Crystal & Symmetry & Case & Functional & Remark & Result & measured \\
\hline
MoS$_{2}$Se$_{6}$W$_{3}$ & - & two-dimensional crystal, biaxially strained in plane by +1% & PBE & - & hole mass (harmonic mean over directions) 0.474 m_e & - \\
Ba2AuGaCl8 & P4mm & - & PBE+D3(BJ) & doubtful & density of states within about 0.4 eV of the Fermi level 0.131 states/eV per atom & - \\
erniggliite (As$_{2}$S$_{6}$SnTl$_{2}$) & - & - & HSE06 & - & calculated band gap 1.72 eV & band gap 1.68 eV (powder, diffuse reflectance) \\
rhombohedral InSbSe$_{2}$Te & R3m, rhombohedral & - & PBE+D3(BJ) & - & volume 27.5 Å³/atom & - \\
rhombohedral Fe$_{2}$O$_{6}$PbSn & R3, rhombohedral & under uniaxial strain of -1.6% in the [0001] direction & PBEsol & - & mean transverse strain 0.381 % & - \\
BN & - & sheet & revPBE+D3 & - & hole mass (harmonic mean over directions) 0.644 m_e & - \\
monoclinic HfN$_{3}$Zr$_{2}$ & P2/m, monoclinic & - & PBEsol & doubtful: it includes the strain energy of another functional's geometry & energy of formation -1.97 eV/atom & - \\
tetragonal CrO$_{6}$W & P4/mmm, tetragonal & - & SCAN & - & density of states at the Fermi level 0.365 states/eV per atom; largest spin moment on one atom 1.124 μB & - \\
α-silver antimony sulfide & C2/c, monoclinic & under uniaxial strain of -1.5% in the [001] direction & PBE & doubtful & hole mass (harmonic mean over directions) 0.968 m_e & - \\
SnO & Pmn21 & - & HSE06@PBE & - & calculated band gap 2.16 eV & SnO (P4/nmm): band gap 0.7 eV \\
magnesium iodide & - & two-dimensional crystal, uniaxially strained in-plane by +1.6%, normal to a shortest lattice vector & MS2 & - & calculated band gap 4.19 eV & - \\
IrRhCo2 & Cm & +2% uniaxial strain along [010], other dimensions held & PBEsol & - & density of states within about 0.2 eV of the Fermi level 1.467 states/eV per atom; mean Fermi velocity 2.980 10⁵ m/s; spin polarisation near the Fermi level -6.54 %; largest spin moment on one atom 1.310 μB; energy relative to the unstrained cell 6.985 meV/atom; uniaxial stress, positive in tension 9.102 GPa & - \\
trigonal ordered Hf$_{0.5}$Zr$_{0.5}$Se$_{2}$ & P$\bar{3}$m1, trigonal & - & LDA & - & energy of formation -1.35 eV/atom & - \\
trigonal CCrNW & P3m1, trigonal & - & LDA & - & density of states within about 0.2 eV of the Fermi level 0.508 states/eV per atom; mean Fermi velocity 3.597 10⁵ m/s & - \\
monoclinic ordered Sn$_{0.125}$Si$_{0.875}$ & Cm, monoclinic & lattice parameters set to Si$_{7}$Ge values & GFN1-xTB (tight binding) & doubtful: the gap is so narrow that the bands may be crossed or inverted & calculated band gap 0.07 eV & - \\
tetragonal potassium disilicate & I4$_{1}$/a, tetragonal & (110) plane strained biaxially by +1% & PBEsol & doubtful & hole mass (harmonic mean over directions) 5.450 m_e & - \\
monoclinic LaLuS$_{4}$Tl$_{2}$ & C2/m, monoclinic & - & MACE-MPA-0 (machine-learned potential) & - & volume 27.8 Å³/atom & - \\
monoclinic HfN$_{3}$NbTa & P2$_{1}$/m, monoclinic & under uniaxial strain of -0.8% in the [100] direction & PET-OMat-S (machine-learned potential) & - & energy relative to the unstrained cell 0.629 meV/atom; uniaxial stress, positive in tension -2.244 GPa & - \\
monoclinic AlCu$_{2}$GaO$_{4}$ & C2/m, monoclinic & - & LDA & - & calculated band gap 1.43 eV & CuAl0.5Ga0.5O2 (alloy, R-3m): band gap 2.84 eV (optical absorption) \\
orthorhombic CrO$_{8}$Ta$_{2}$V & Cmmm, orthorhombic & - & PBE+U & - & volume 11.4 Å³/atom & - \\
Ga$_{2}$GeTe$_{4}$ & - & two-dimensional crystal, lattice parameters set to GeSb$_{2}$Te$_{4}$ values & PBEsol & - & density of states within about 0.2 eV of the Fermi level 0.356 states/eV per atom & - \\
orthorhombic AlCoNiTi & Pmmm, orthorhombic & - & MACE-MPA-0 (machine-learned potential) & doubtful: it relaxed to a cell whose proportions differ from the given one's by over 8% & shear modulus (Hill average) 52.34 GPa; Young's modulus (Hill average) 142.3 GPa; Poisson's ratio (Hill average) 0.359; longitudinal speed of sound in a polycrystal 6.130 km/s; transverse speed of sound in a polycrystal 2.874 km/s; elastic Debye temperature 413.9 K & - \\
CrCl3 & - & sheet & PBEsol & - & net moment 0.75 μB/atom & - \\
cubic NbO$_{6}$Rb$_{2}$Ta & Fm$\bar{3}$m, cubic & - & SCAN & - & calculated smallest direct gap 2.194 eV & - \\
Mg5S3Se2 & I-4m2 & - & revTPSS & doubtful & hole mass (harmonic mean over directions) 1.181 m_e & - \\
Pd & Fm-3m & - & PBEsol & - & elastic constant C44 78.85 GPa & C44 72 GPa (single crystal) \\
IrNiSi2 & Pmn21 & +2.25% shear strain between [100] and [001] & r2SCAN & - & density of states within about 0.2 eV of the Fermi level 0.157 states/eV per atom; energy relative to the unstrained cell 2.591 meV/atom; shear stress 2.772 GPa & - \\
tetragonal O$_{8}$Ti$_{3}$V & P$\bar{4}$m2, tetragonal & under 5 GPa pressure & PBE & - & calculated band gap 0.00 eV & - \\
LuSc3Ga2Al2O12 & R3 & -1.2% uniaxial strain along [0001] & SevenNet-0 (machine-learned potential) & without LO-TO splitting & top optical phonon 687 cm-1 & - \\
CdNi3O4 & Pm-3m & -0.5% uniaxial strain along [111] & PBEsol & - & lattice constant a 4.295 Å; density 7.389 g/cm³; mean distance to the nearest neighbour 2.147 Å; shortest distance from Ni to its first shell of neighbours 2.147 Å; longest distance from Ni to its first shell of neighbours 2.147 Å; mean transverse strain 0.214 % & - \\
tetragonal C$_{2}$CuFe$_{7}$ & P4/mmm, tetragonal & - & PBEsol & - & density of states at the Fermi level 0.536 states/eV per atom; spin polarisation near the Fermi level -31.23 %; largest spin moment on one atom 2.979 μB & - \\
tetragonal ordered Mg$_{0.5}$Hg$_{0.5}$S & P4/mmm, tetragonal & - & revPBE+D3(BJ) & - & volume 19.1 Å³/atom & - \\